Calculated properties

WC-type zirconium monotelluride; r²SCAN+rVV10; density ρ: 7.57 g/cm^3; energy above the lowest-energy combination of other phases: -53 meV per atom; cohesive energy: 5.32 eV per atom; D(E$_{F}$): 0.12 per eV per atom
4H-SiC crystal grown in hydrogen (10^−1 bar, 1200 °C, anion share 1) with Al incorporated at 10^17.5 cm⁻³ and then heat-treated at 1200 °C; HSE06 defect energies in mass action (remark: hydrogen from H2 or its compound with the anion, whichever gives it the lower chemical potential; an upper limit); base-10 logarithm of the compensating charge per cubic centimeter: 12
tetragonal AcCuSi$_{3}$ [I4mm, No. 107]; r2SCAN; total magnetic moment per atom: 0.00 μB/atom
monoclinic ThOI$_{2}$ [C2/m, No. 12]; r²SCAN+rVV10; formation energy per atom: -2.46 eV per atom [experiment: ThOI2 (phase not stated): formation enthalpy -237.6 kcal/mol (298 K)]
monoclinic Ba$_{2}$ScIn$_{3}$O$_{8}$ [P2$_{1}$/c, No. 14]; r²SCAN+rVV10; volume per atom: 13.9 Å^3/atom
fluorite-type strontium dichloride [Fm$\bar{3}$m, No. 225]; r²SCAN+rVV10; volume per atom: 28.0 Å^3/atom [experiment: volume 28.23 Å³/atom (diffraction)]
LiMg2MnH6 [No. 148], no spin; r2SCAN; density ρ: 2.62 g/cm^3; cohesive energy: 2.49 eV per atom
TiN (6 nm) with Zr + Cl at the Σ5(210) GBs; PBE; copper solution energy E$_{sol}$: 1.38 eV; activation energy for copper migration: 1.12 eV; boundary energy σ$_{GB}$: -0.012 J/m2
spinel zinc cobaltite, ion: Zn, by: vacancy, directions: 3; r²SCAN (on a learned potential's structures, which DFT didn't relax again where its forces were small, with any size correction from that potential's own relaxations); 3D percolation barrier for vacancy-mediated Zn migration: 0.60 eV
tetragonal InAsO$_{4}$ (indium orthoarsenate) [I4$_{1}$/a, No. 88]; HSE06; calculated energy gap: 3.50 eV
F/Si(111) at +1% strain; PBEsol; energy change upon grafting: -0.813 eV per site
monoclinic Ca$_{2}$P$_{2}$S$_{6}$ [P2$_{1}$/c, No. 14]; PBEsol ΔSCF, scaled to measurement; predicted lowest Ce³⁺ 4f → 5d excitation energy: 3.11 eV